Calculated properties

PBE gives KLiMoN2 (P-4m2) a N(E) within ~0.2 eV of E_F of 0.168 states/eV per atom.
PBEsol predicts that anatase TiO2 (I41/amd) (+1.2% biaxial strain in the (001) plane) has a m_e* of 0.56 m_e. When unstrained TiO2 (anatase, I41/amd) is measured, the electron mass is 1 m_e (approximate).
LDA gives Pb4SnSe5 (I4/mmm) (+1.6% (001) biaxial strain, out-of-plane dimension fixed) (remark: doubtful: the gap is so narrow that the bands may be crossed or inverted) a calculated min. direct gap of 0.062 eV.
PBE gives Bi4PO4Br (C2/m) a calculated min. direct gap of 0.419 eV.
LDA gives HgZnSTe (R3m) (under 2 GPa) (remark: without LO-TO splitting) a highest Γ-point phonon frequency of 343 1/cm.
PBE gives AgCrS2 (R3m) ((0001) biaxial strain, ε = +2%) (remark: without LO-TO splitting) a highest Γ-point phonon frequency of 362 1/cm.
HSE06@PBE predicts that willemite-II Si3N4 (I-43d) (+1% biaxial strain in the (001) plane) has a calculated min. direct gap of 5.610 eV. As measured, unstrained Si3N4 (γ, spinel, Fd-3m) has a band gap of 5.05 eV.
PBE+U predicts that NaAgNiO2 (Cmc21) has a lattice constant a of 2.824 angstrom, a cell length b of 10.50 angstrom and a unit cell dimension c of 8.384 angstrom.
PBEsol gives KLaTiO4 (P4/nmm) an atomic volume of 14.0 Å³/atom. Measurements on it find a volume of 14.20 Å³/atom (298 K, diffraction).
PBEsol predicts that Al3PAsSb (P3m1) has a C33 of 134.9 GPa, a C44 of 32.06 GPa, a Poisson's ratio ν_H in the Hill approximation of 0.268, a hardness (Vickers, empirical estimate) of 5.560 GPa, a longitudinal wave velocity of the polycrystalline aggregate of 5.761 km s⁻¹ and a transverse wave speed c_T in a polycrystalline solid of 3.242 km s⁻¹.
PBE predicts that Ge5C (P3m1) has an atomic volume of 20.1 Å³/atom.
GLLB-SC predicts that Sc2Ge2Se5 (P-3m1) has a directionally averaged hole effective mass (harmonic mean) of 0.456 m_e.
PBEsol predicts that ZrSiC2 (P3m1) has a lattice constant a of 3.298 angstrom, a unit cell dimension c of 39.07 angstrom, a D_calc of 4.526 g cm⁻³, a mean distance to the closest neighbouring atom of 1.983 angstrom, a shortest bond length from Si to its first coordination sphere of 1.848 angstrom and a maximum distance from Si to its first-shell neighbors of 1.993 angstrom.
GFN1-xTB (tight binding) predicts that fluorite-type CoSi2 (under 15 GPa) has an atomic volume of 12.7 Å³/atom. Experiment gives CoSi2 (Fm-3m) at ambient pressure a volume of 12.87 Å³/atom (diffraction).
PET-OMat-S (machine-learned potential) gives ZnSnCTe (I212121) (-1% biaxial strain in the (001) plane) an elastic strain energy of 1.668 meV atom⁻¹ and an average in-plane stress (σ_xx + σ_yy)/2 (tensile > 0) of -1.205 GPa.
PBEsol gives SnO2 (C2) (-1% biaxial strain in the (001) plane) an elastic strain energy of 0.660 meV atom⁻¹ and an average in-plane stress (σ_xx + σ_yy)/2 (tensile > 0) of -0.271 GPa.
Stillinger-Weber (force field) predicts that greenockite (CdS) ((0001) biaxial strain, ε = +2%) has an elastic strain energy of 8.288 meV atom⁻¹ and an average in-plane stress (σ_xx + σ_yy)/2 (tensile > 0) of 2.602 GPa.
PBE predicts that B1 YAs (remark: without LO-TO splitting) has a highest Γ-point phonon frequency of 177 1/cm.
PET-OMAD-S (machine-learned potential) predicts that HfZrTi2O8 (P-4m2) ((110) biaxial strain, ε = -1.6%) has an atomic volume of 12.5 Å³/atom.
PBEsol predicts that WMoO6 (P4/mmm) has a formation energy from the elements of -2.07 eV/atom.
revTPSS gives LaSbRu2O6 (R3) (remark: doubtful: it includes the strain energy of another functional's geometry) a formation energy from the elements of -1.53 eV/atom.
PET-OMat-S+D3(BJ) (machine-learned potential) gives MgZnHg6SeSTe6 (R3m) an atomic volume of 31.8 Å³/atom.
PBE predicts that Ga2Te5 (I4/m) has a static ε_r of 22.8.
r2SCAN gives Ba2SrTi3O9 (Cmmm) a formation energy from the elements of -3.42 eV/atom.
PBE predicts that YScGaN3 (P3m1) has a formation energy from the elements of -1.19 eV/atom.
RPBE predicts that SnNbGe2 (P-4m2) has an incompressibility of 51 GPa.
LDA (VWN) predicts that GaS (R-3m) (remark: doubtful: it includes the strain energy of another functional's geometry) has a ΔE relative to P63/mmc of 6.27 meV atom⁻¹.
PBEsol predicts that Pt3CoSiGe3 (Pm) has a N(E) within ~0.2 eV of E_F of 0.313 states/eV per atom.
PBE predicts that PbSiGe2 (P-4m2) (+2.4% [100] uniaxial strain) has a calculated energy gap of 0.00 eV.
SevenNet-l3i5 (machine-learned potential) predicts that Co2NiAl (Fm-3m) (under 6 GPa) has an atomic volume of 11.0 Å³/atom.
PBE0 predicts that SrBaTi2O6 (P4/mmm) has a calculated min. direct gap of 4.254 eV. In experiments on SrBaTi2O6 (alloy, Pm-3m), the smallest direct gap is 3.96 eV (film, optical transmittance).
HSE06@PBE predicts that HfSnSSe3 (P3m1) ((0001) biaxial strain, ε = -3%) has a calculated min. direct gap of 1.491 eV.